Compound; Space group; Case; Method; Remark; Result; expt.
NbV4W; F-43m; -; DFT-PBEsol; -; mean atomic volume 14.3 A^3/atom; -
CaYIr2Rh2; Imm2; -; DFT (LDA); doubtful: it includes the strain energy of another functional's geometry; ΔH_mix relative to CaYIr4 (F-43m) and CaYRh4 (F-43m) -9.760 meV per atom; -
InAl3SbAs3; P3m1; under biaxial strain of -3% in the (10-10) plane; DFT (LDA); -; theoretical smallest direct gap 0.254 eV; -
InAlS3; R3c; -; PET-OMAD-S (machine-learned potential); -; ΔHf -0.81 eV atom⁻¹; -
Rb3YCl6; R-3; -; DFT-PBEsol; -; "wavenumber of the lowest-lying optical phonon at the Brillouin zone centre (negative if imaginary) 51.23 cm^-1; mean high-frequency relative permittivity 2.500; mean long-wavelength refractive index 1.581; birefringence Δn (ne − no) 0.011"; -
K2CaH3F; Immm; under biaxial strain of +1% in the (001) plane; DFT-HSE06; -; "theoretical smallest direct gap 4.511 eV; strain energy per atom 0.784 meV per atom; avg. in-plane stress (+ = tension) 0.628 GPa"; -
calcium ferrate(VI) (CaFeO4); I41/a; -; DFT-PBEsol; -; "hole effective mass mh* harmonically averaged over directions 2.966 m_e; VRH shear modulus G 33.66 GPa; E_VRH 89.38 GPa; max. atomic spin moment ms 1.183 μB; Poisson's ratio (Voigt–Reuss–Hill average) 0.328"; -
Li2TlAlSe4; I-4; under biaxial strain of -1% in the (001) plane; vdW-DF-C09; -; mean atomic volume 25.0 A^3/atom; -
Ta2AlC MAX phase; P63/mmc; -1.2% biaxial strain in the (10-10) plane; DFT-PBEsol; without LO-TO splitting; highest-frequency Γ mode without LO–TO splitting 700 cm^-1; -
nickel titanium (TiNi); P4/nmm; -; DFT-HSE06; without LO-TO splitting; highest-frequency Γ mode without LO–TO splitting 275 cm^-1; -
LiAlTe2; P3m1; -; TASK; -; theoretical smallest direct gap 2.370 eV; -
Sr2CaPbTe4; P2/m; +1.5% uniaxial strain along [001], other dimensions held; DFT (LDA); -; "strain energy per atom 1.732 meV per atom; uniaxial stress σ (positive in tension) 1.090 GPa"; -
Fr2Li3I5; C2/m; -; PET-MAD-S 1.6+D3(BJ) (machine-learned potential); -; K0 13 GPa; -
Re2CoAl3; P4/mmm; -; DFT-r2SCAN; -; density of electronic states g(E) within roughly 0.2 eV on either side of the Fermi level 0.743 states/eV per atom; -
Fr2MoOCl5; I4mm; -; HISS; -; average electron effective mass 2.17 m_e; -
Ba4O3; P-43m; under biaxial strain of +1.2% in the (111) plane; DFT-PBEsol; -; wavenumber of the lowest-lying optical phonon at the Brillouin zone centre (negative if imaginary) 76.75 cm^-1; -
Al3N2P; P3m1; +4.5% shear, axes [0001] and [11-20]; optB88-vdW; -; density of electronic states g(E) within roughly 0.4 eV on either side of the Fermi level 0.047 states/eV per atom; -
BaSr2CaSe4; Cmmm; under biaxial strain of -0.75% in the (010) plane; PET-OMAD-S (machine-learned potential); -; "strain energy per atom 1.228 meV per atom; avg. in-plane stress (+ = tension) -0.887 GPa"; -
MgTi2Zr; P4mm; -; WC; -; ΔHf 0.03 eV atom⁻¹; -
NaICl2; P63/mmc; -; optB88-vdW; -; hole effective mass mh* harmonically averaged over directions 1.252 m_e; -
Ga3AlBP5; R3m; -; DFT-PBEsol; -; average electron effective mass 0.23 m_e; -
ditungsten nitride (W2N); P63/mmc; under biaxial strain of +3% in the (10-10) plane; DFT-PBEsol; -; wavenumber of the lowest-lying optical phonon at the Brillouin zone centre (negative if imaginary) 52.53 cm^-1; -
BaGeS2; Pm; -; PET-MAD-S 1.6 (machine-learned potential); -; "wavenumber of the lowest-lying optical phonon at the Brillouin zone centre (negative if imaginary) 81.45 cm^-1; directionally averaged lattice thermal conductivity κL at room temperature 2.023 W/(m K); κl,avg (300 K, no isotope scattering) 2.039 W/(m K)"; -
nickel(IV) oxide (NiO2); P63mc; under biaxial strain of -0.75% in the (0001) plane; rVV10; "doubtful: it relaxed to a cell whose proportions differ from the given one's by over 8%; without LO-TO splitting"; highest-frequency Γ mode without LO–TO splitting 637 cm^-1; -
BeCdGeSO3; P1; -; DFT-r2SCAN; -; mean atomic volume 14.2 A^3/atom; -
Hf8AlPb3; P422; -; DFT-PBEsol; -; ΔHf -0.10 eV atom⁻¹; -
K3ClBr2; P-3m1; at 1 GPa; optB88-vdW; -; mean atomic volume 32.4 A^3/atom; -
Fe2BiSbO8; Immm; under uniaxial strain of +1.6% in the [100] direction; SevenNet-0 (machine-learned potential); -; wavenumber of the lowest-lying optical phonon at the Brillouin zone centre (negative if imaginary) 68.54 cm^-1; -
Na2MgZrSe4; P2/m; under biaxial strain of -0.5% in the (010) plane; MACE-MPA-0 (machine-learned potential); -; "strain energy per atom 0.315 meV per atom; avg. in-plane stress (+ = tension) -0.431 GPa"; -
MoPt2-type VPt2; -; under biaxial strain of +1% in the (001) plane; PET-MAD-S 1.6 (machine-learned potential); -; mean atomic volume 14.6 A^3/atom; unstrained VPt2 (Immm): volume = 14.39 Å³/atom (diffraction)
LuTaSe4; P2/c; -2% uniaxial strain along [010]; DFT-PBEsol; -; "strain energy per atom 2.165 meV per atom; uniaxial stress σ (positive in tension) -1.470 GPa"; -
FrRbK2OBr2; I4mm; -; rMS-RPBEl; -; ΔHf -1.41 eV atom⁻¹; -